First-principles data

SnPbS2 (Pm, No. 6)
functional: HSE06
calculated band gap: 1.0 eV
expt.: SnPbS2 (Pnma): optical gap = 1.05 eV

Ca(BF4)2 (I-4m2)
functional: HSE06
calculated band gap: 11.0 eV

ZrAl2Te4 (P-3m1, No. 164)
functional: r2SCAN+D4
calculated band gap: 0.0 eV

ZrCuSiAs-type ZnLaAsO
functional: evGW0
calculated band gap: 1.8 eV
expt.: band gap = 1.5 eV (tetragonal ZrCuSiAs-type, quoted from earlier work)

Cu2MgI4 (I-42m)
functional: HSE06
calculated band gap: 3.4 eV

BaCr10O15 (Cmce)
functional: r2SCAN+U
calculated band gap: 0.3 eV

perovskite CuNdO3 (Pnma, No. 62)
functional: r²SCAN
remark: 4f levels left out
calculated band gap: 0.6 eV

TaAuN2 (P42/mcm, No. 132)
functional: HSE06
calculated band gap: 0.7 eV

Sn3Zn2CdN6 (I-42d, No. 122)
functional: HSE06
calculated band gap: 1.0 eV

SnAlCaN3 (Cc, No. 9)
functional: HSE06
calculated band gap: 3.2 eV

GaAlW3O12 (P213)
functional: HSE06
calculated band gap: 6.2 eV

Zn2BaO3 (Cmc21, No. 36)
functional: r2SCAN+rVV10
calculated band gap: 2.4 eV

Al5Mg3BiLa12Se27 (P3, No. 143)
functional: HSE06
calculated band gap: 1.8 eV

ZrTiSi3Se (Cmcm)
functional: r²SCAN
calculated band gap: 0.0 eV

BaHfSb2 (R-3m)
functional: HSE06
calculated band gap: 0.0 eV

PbS3 (P-421m, No. 113)
functional: HSE06
calculated band gap: 1.1 eV